C5H9Br3O2 (P21/m): calculated and measured properties

Volume: calculated: r2SCAN+rVV10 11.52 Å³/atom | experiment: 12.35 Å³/atom (200 K, diffraction); 12.21 Å³/atom (160 K, diffraction)